{"formula": "monoclinic ZrSe2Cl2", "sg": "C2/m", "case": "two-dimensional (2D) nanosheet, 1 layer", "xc": "HSE06+D3", "cleavage energy [J/m²]": 0.18}
{"formula": "tetragonal RuAl2", "sg": "I4/mmm", "case": "substitutional Ge impurity at the Al site (Ge_Al), 1 in 32", "xc": "r²SCAN", "substitution energy [eV]": 1.13}
{"formula": "orthorhombic CaMg2S3 (0 1 0)", "sg": "Immm", "case": "8.1 Å film", "xc": "PET-OMat-S (machine-learned potential)", "surface energy [J/m²]": 0.36}
{"formula": "orthorhombic RhAg2Au6", "sg": "Immm", "xc": "PET-OMat-S (machine-learned potential)", "formation energy [eV per atom]": 0.01}
{"formula": "trigonal NbCoTe2", "sg": "P3m1", "case": "two-dimensional (2D) nanosheet, 2 layers", "xc": "DFT-LDA", "cleavage energy [J/m²]": 0.36}
{"formula": "Li2InGaS4", "sg": "I-4", "case": "Sn substituting for In, 1 in 4", "xc": "GGA-PBEsol", "remark": "doubtful", "net spin moment of the cell [μB]": 0.109, "largest spin moment on one atom [μB]": 0.021}
{"formula": "SnPb3HgSe5", "sg": "Cm", "xc": "GGA-PBEsol", "remark": "doubtful: the cells may differ in a second way, such as a distortion that only some of them made, so their differences needn't come from the stated change", "volume [Å³ per atom]": 27.0}
{"formula": "rhombohedral CaGa2P2O7", "sg": "R32", "xc": "HSE", "volume [Å³ per atom]": 14.8}
{"formula": "monoclinic BaZrSn2O7", "sg": "C2", "xc": "mBJ", "mean electron effective mass [electron masses]": 0.62}
{"formula": "monoclinic Sr2LuWO6", "sg": "C2/m", "case": "neutral missing Sr atom (v_Sr), 30-atom cell, from the pure elements", "xc": "GGA-PBEsol", "formation energy [eV]": 2.15}
{"formula": "monoclinic Pd5Te", "sg": "C2/m", "xc": "r²SCAN", "density of states within about 0.4 eV of the Fermi level [states/eV per atom]": 0.558}
{"formula": "V2AlC MAX phase", "case": "neutral N interstitial defect (N_i), 32-atom cell, from the pure elements", "xc": "GGA-PBEsol", "remark": "doubtful: two programs disagree under PBEsol", "formation energy [eV]": -0.67}
{"formula": "tetragonal Hf5Te4", "sg": "I4/m", "case": "substitutional Na impurity at the Hf site (Na_Hf) (12-fold site), 1 in 15", "xc": "r2SCAN+SOC", "remark": "doubtful: it includes the strain energy of another functional's geometry", "substitution energy [eV]": 1.44}
{"formula": "cubic Ni3AgAl4", "sg": "Im-3m", "xc": "HSE", "volume [Å³ per atom]": 12.9}
{"formula": "chalcopyrite BeGeAs2 (1 1 0)", "case": "11.4 Å film", "xc": "MS2", "ionization potential [eV]": 5.26}
{"formula": "tetragonal Li2CrF6", "sg": "P4_2/mnm", "case": "neutral missing F atom (v_F) (site 1 of 2), 36-atom cell, from the pure elements", "xc": "GGA-PBEsol", "formation energy [eV]": 2.95}
{"formula": "hexagonal Ti10Ga3As3", "sg": "P-62m", "case": "neutral Ga antisite on the Ti site (Ga_Ti) (next to 3 As, 3 Ga and 2 Ti), 48-atom cell, from the pure elements", "xc": "r²SCAN", "formation energy [eV]": 1.74}
{"formula": "hR24-WB3", "sg": "R-3m", "case": "(10-10) surface, 4.5 Å film", "xc": "r²SCAN", "mean distance to the nearest neighbour [Å]": 1.794, "distance between the film's outermost nuclei [Å]": 3.075, "shortest distance between two atoms [Å]": 1.596}
{"formula": "monoclinic TiGeO4", "sg": "Cm", "case": "neutral H interstitial defect (H_i), 36-atom cell, from the pure elements", "xc": "r2SCAN+rVV10", "formation energy [eV]": 0.23}
{"formula": "tetragonal Hf5TaFe4 (1 1 0)", "sg": "P4/mmm", "case": "8.8 Å film", "xc": "HSE", "remark": "doubtful: it includes the strain energy of another functional's geometry", "surface energy [J/m²]": 2.63}
{"formula": "monoclinic ordered BaAs2.5P0.5", "sg": "Cm", "xc": "HSE", "formation energy [eV per atom]": -0.74}
{"formula": "trigonal HfTiGe", "sg": "P31m", "case": "neutral missing Ti atom (v_Ti), 27-atom cell, from the pure elements", "xc": "r²SCAN", "formation energy [eV]": 2.81}
{"formula": "tetragonal Ni4ZnAl3", "sg": "P4/mmm", "case": "substitutional Cd impurity at the Al site (Cd_Al) (site 1 of 2), 1 in 12", "xc": "r²SCAN", "lattice constant a [Å]": 2.885, "lattice constant c [Å]": 11.43, "mean distance from the doped site to its 8 nearest neighbours [Å]": 2.602, "change in volume per atom [%]": 1.690}
{"formula": "WIr", "case": "(110) film, about 8 Å thick ({100} on the underlying cubic axes), with Pt for the outermost Ir", "xc": "HSE", "computed band gap [eV]": 0.00}
{"formula": "monoclinic ordered ZnSe0.5Te0.5", "sg": "Cm", "xc": "Stillinger-Weber (force field)", "remark": "without LO-TO splitting", "highest zone-center phonon frequency [cm⁻¹]": 319}
{"formula": "monoclinic ordered In0.5Ga0.5N", "sg": "Cm", "case": "substitutional As impurity at the N site (As_N) (site 8 of 8), 1 in 16", "measured": "In0.5Ga0.5N (alloy, wurtzite, P63mc): band gap = 1.75 eV (film, 295 K, optical absorption)", "xc": "DD-RSH-CAM", "computed widest gap near the Fermi level [eV]": 0.837, "computed gap between filled and empty levels [eV]": 0.837}
{"formula": "monoclinic Ca2AuGe2 (0 1 0)", "sg": "C2/m", "case": "8.9 Å film", "xc": "optB88-vdW", "density of states within about 0.2 eV of the Fermi level [states/eV per atom]": 0.417}
{"formula": "rhombohedral Ba4O3", "sg": "R-3m", "case": "substitutional K impurity at the Ba site (K_Ba) (3-fold site), 1 in 16", "xc": "HSE", "density of states within about 0.4 eV of the Fermi level [states/eV per atom]": 0.287}
{"formula": "Cd2SnSiAs4", "sg": "I-42m", "xc": "r2SCAN+D3(BJ)+SOC", "density of states within about 0.4 eV of the Fermi level [states/eV per atom]": 0.113}
{"formula": "Fe3Co4NiB4", "sg": "Cmm2", "case": "neutral Ni-on-Co antisite (next to 4 B, 3 Co, 5 Fe and 3 Ni), 36-atom cell, from the pure elements", "xc": "r2SCAN+rVV10", "formation energy [eV]": 0.08}
{"formula": "trigonal ordered Hf0.6Zr0.4S1.6Te0.4", "sg": "P-3m1", "case": "substitutional Cl impurity at the S site (Cl_S) (site 1 of 4), 1 in 32", "xc": "r²SCAN", "density of states within about 0.4 eV of the Fermi level [states/eV per atom]": 0.229}
{"formula": "trigonal RaGaAs (11-20)", "sg": "P3m1", "case": "13.1 Å film", "xc": "HSE", "computed band gap [eV]": 0.40}